## plumbic oxide (PbO₂) (space group Pnnm, no. 58)
SevenNet-l3i5 (machine-learned potential) results
volume: 14.7 Å³/atom
experimental value: PbO2 (P42/mnm): volume = 13.88 Å³/atom (diffraction)

## Ba₂TiPdO₆ (space group Fm-3m, no. 225)
PET-OMat-S+D3(BJ) (machine-learned potential) results
remark: without LO-TO splitting
top optical phonon: 673 cm-1

## hexagonal hafnium diboride, uniaxial strain ε = +3% along [11-20]
DFT (PBEsol) results
remark: without LO-TO splitting
top optical phonon: 808 cm-1

## Ti₆Ru₂Zn₃Cd (space group I4mm, no. 107)
DFT (PBEsol) results
energy of formation: -0.33 eV/atom

## ScPd₄ZnGa₂ (space group P4/mmm, no. 123)
DFT (r2SCAN) results
density: 9.309 g/cm³
mean distance to the nearest neighbour: 2.674 Å

## In₂NAs (space group P-4m2, no. 115), -1.6% biaxial strain parallel to (001)
PET-OMAD-S (machine-learned potential) results
volume: 21.0 Å³/atom

## Rh₄Ni (space group I4/m, no. 87), P = 2.5 GPa
SG4 results
volume: 12.8 Å³/atom

## Hg₂Mg₄SeTe₅ (space group P3m1, no. 156), uniaxial strain ε = -0.8% along [11-20]
evGW@r²SCAN results
computed band gap: 0.84 eV